We ran PBE+D3(BJ) on S substituting for Se in trigonal Se [P3221] (1 in 27) and found that its lattice constant a is 4.059 Å, its lattice constant c is 5.111 Å, its mean distance from the doped site to its 2 nearest neighbours is 2.284 Å and its change in volume per atom is -0.153 %.

We ran LDA on the N_O defect in copper indium oxide [P63/mmc, No. 194] (6.25% N substitution) and found that its lattice constant a is 3.263 Å, its lattice constant c is 11.42 Å, its mean distance from the doped site to its nearest neighbour is 1.762 Å and its change in volume per atom is 0.269 %.

When P substituting for Te in Mo2SSe2Te [P3m1] (1 in 4) is calculated with PBE+D3(BJ), the lattice constant a is 3.284 Å, the lattice constant c is 12.60 Å, the mean distance from the doped site to its 3 nearest neighbours is 2.450 Å and the change in volume per atom is -2.071 %.

We ran PBEsol on a sheet of TiGeS2Se2 and found that its lattice constant a is 3.537 Å, its mean distance to the nearest neighbour is 2.412 Å, its height between the outermost atoms is 2.970 Å, its mean distance from Ti to its 6 nearest neighbours is 2.484 Å and its mean distance from Ge to its 6 nearest neighbours is 2.504 Å.

We ran PBE+D3(BJ) on As substituting for S (site 1 of 2) in SnSTe [P3m1] (1 in 8) and found that its lattice constant a is 3.891 Å, its lattice constant c is 11.96 Å, its mean distance from the doped site to its 3 nearest neighbours is 2.776 Å and its change in volume per atom is -1.355 %.

When S substituting for I in a sheet of Pd5AlI2 (1 in 8) is calculated with PBEsol, the lattice constant a is 3.997 Å, the height between the outermost atoms is 7.290 Å, the mean distance from the doped site to its 4 nearest neighbours is 2.345 Å and the change in area per atom is -1.432 %.

When the Fe_Ga defect (site 1 of 4) in delta-gallium selenide (4.17% Fe substitution) is calculated with PBE+D3(BJ), the lattice constant a is 3.786 Å, the lattice constant c is 31.58 Å, the mean distance from the doped site to its 4 nearest neighbours is 2.405 Å and the change in volume per atom is -0.618 %.

When InGa5As6 [P31m, No. 157] is calculated with PBEsol, the lattice constant a is 6.997 Å, the lattice constant c is 6.654 Å, the density is 5.374 g/cm³, the mean distance to the nearest neighbour is 2.463 Å and the shortest distance between two atoms is 2.432 Å.

Experimentally, Si (Fd-3m) has a = 5.431 Å (crystalline). We ran PBEsol on silicon-I and found that its lattice constant a is 5.435 Å.

Measurements on YSb (Fm-3m) find a = 6.165 Å (diffraction). We ran PBEsol on rock salt yttrium antimonide and found that its lattice constant a is 6.118 Å.

We ran PBEsol on the In_Co defect in rutile cobalt(II) fluoride (-1.6% biaxial strain in the (001) plane, 1/8 doping) and found that its lattice constant a is 4.542 Å, its lattice constant c is 3.320 Å, its mean distance from the doped site to its 6 nearest neighbours is 2.073 Å and its change in volume per atom is 2.552 %.

We ran r2SCAN on SbPbAsO6 [P312, No. 149] and found that its lattice constant a is 5.114 Å, its lattice constant c is 5.456 Å, its density is 6.718 g/cm³, its mean distance to the nearest neighbour is 1.947 Å and its shortest distance between two atoms is 1.853 Å.